Q: What does SevenNet-l3i5 (machine-learned potential) give for cubic TaPb2FeO6 (space group Fm-3m, no. 225) (remark: not the ground state)?
A: The atomic volume is 13.2 A^3/atom.

Task: estimate the PBEsol+D3(BJ) result for In2CS (space group P3m1) (-1% biaxial strain in the (0001) plane).
Answer: atomic volume 19.7 A^3/atom

Q: What does PET-MAD-S 1.6 (machine-learned potential) give for trigonal MoNbTaP3 (space group P3m1, no. 156)?
A: The atomic volume is 15.3 A^3/atom.

In the lab, unstrained Ag (P63/mmc) shows a volume of 18.04 Å³/atom (diffraction).
Task: estimate the EAM (force field) result for 4H-Ag (space group P63/mmc) (+1.2% biaxial strain in the (0001) plane).
Answer: atomic volume 17.3 A^3/atom

Task: estimate the PBEsol result for In6P5As (space group Pm) (+3% biaxial strain in the (001) plane).
Answer: atomic volume 26.9 A^3/atom

Q: What does PBEsol give for Sc3GaH12 (space group R-3m)?
A: The atomic volume is 15.8 A^3/atom.

Task: estimate the r2SCAN result for Al3In2N5 (space group R-3m).
Answer: atomic volume 10.0 A^3/atom

Task: estimate the PBEsol result for BaPbZr2O6 (space group P4/mmm) (-1.6% uniaxial strain along [001]).
Answer: atomic volume 14.3 A^3/atom